DFT results

[MS0] GeSiO4 (space group Fdd2): theoretical band gap = 5.05 eV
[DFT-r2SCAN] monoclinic HgZnSeTe (space group Cc, monoclinic): theoretical band gap = 0.41 eV
[PBEsol+SOC] VNbFe4 (space group F-43m) (remark: doubtful): magnetic moment = 0.74 μB/atom
[DFT-r2SCAN] cubic ZrCo2In (space group Fm-3m, cubic): bulk modulus = 144 GPa
[r²SCAN+rVV10] trigonal Ta3WTi2C6 (space group P-3m1, trigonal), uniaxial strain ε = +1% along [11-20]: density of states within about 0.4 eV of the Fermi level = 0.316 states/eV per atom, energy relative to the unstrained cell = 1.688 meV/atom, uniaxial stress, positive in tension = 4.970 GPa
[DFT-r2SCAN] beta-UCdO4, uniaxial strain ε = +0.8% along [001]: lattice constant a = 6.856 Å, lattice constant b = 7.027 Å, lattice constant c = 3.555 Å, density = 8.038 g/cm³, mean distance to the nearest neighbour = 2.072 Å, shortest distance from U to its first shell of neighbours = 1.940 Å [experiment: UCdO4 (Cmmm): a = 6.849 Å (X-ray powder diffraction, on the paper's own axes)]
[DFT-PBEsol] AlNb2Mo (space group Immm): volume = 16.5 Å³/atom
[DFT-PBEsol] hexagonal FeS (iron monosulfide) (space group P6_3/mmc, hexagonal): formation energy = -0.42 eV/atom [experiment: FeS (α, P-62c): formation enthalpy = -95.06 kJ/mol, or -0.4926 eV/atom (298.15 K)]
[MACE-MPA-0 (machine-learned potential)] hexagonal CoNiMn2 (space group P-6m2, hexagonal), at the lattice parameters of CoNiPt2: bulk modulus = 49 GPa
[DFT-HSE06] beta-magnesium molybdate, (001)-plane biaxial strain: -2.25%: lattice constant a = 10.06 Å, lattice constant b = 9.089 Å, lattice constant c = 7.122 Å, density = 3.919 g/cm³, mean distance to the nearest neighbour = 1.792 Å, shortest distance from Mg to its first shell of neighbours = 2.001 Å
[rigid-ion Morse (force field)] alpha-quartz GeO2 (space group P3121), +1.5% uniaxial strain along [1-100]: energy relative to the unstrained cell = 0.529 meV/atom, uniaxial stress, positive in tension = 0.697 GPa
[DFT-PBEsol] monoclinic BAl3As2P2 (space group Pm, monoclinic): bulk modulus = 89 GPa